Within DFT-PBEsol, ZrPdSn (space group F-43m) is found to have a volume of 21 Å³/atom. Measurements on ZrPdSn (F-43m) find a volume of 21.05 Å³/atom (diffraction). Within DFT-PBE, BaSnHf2O6 (space group Pmm2) is found to have a volume of 15 Å³/atom. Within MACE-MPA-0+D3(BJ) (machine-learned potential), AgCu$_3$O$_2$ (silver copper oxide) (space group #64) is found to have a volume of 14 Å³/atom. ordered ZnS$_{0.6}$Se$_{0.4}$ (space group #160) was studied in PET-OMat-S (machine-learned potential), where its volume equals 22 Å³/atom. ordered CdS$_{0.5}$Se$_{0.5}$ (space group #166) was studied in DFT-PBE, where its volume equals 22 Å³/atom. Within PET-OMat-S+D3(BJ) (machine-learned potential), ScInAl$_2$N$_4$ (scandium indium aluminum nitride) (space group #156) is found to have a volume of 13 Å³/atom. Within DFT-PBE, NiCoPt$_6$Ge$_4$Si$_4$ (space group #8) is found to have a volume of 15 Å³/atom. GaN (gallium nitride) was studied in DFT-PBE, where its volume equals 12 Å³/atom. Measurements on it find a volume of 11.52 Å³/atom (diffraction). Within DFT-PBE, Cu6HfFeSb4 (space group I4mm) is found to have a volume of 18 Å³/atom. Within SevenNet-l3i5 (machine-learned potential), Cd$_2$Mg$_7$ZnTe$_{10}$ (cadmium magnesium zinc telluride) (space group #6) is found to have a volume of 34 Å³/atom. VAlZr$_6$Hf$_4$N$_{12}$ (space group #5) was studied in SevenNet-0 (machine-learned potential), where its volume equals 12 Å³/atom. Within rSCAN, ordered Al$_{0.25}$In$_{0.75}$ (space group #221) is found to have a volume of 24 Å³/atom.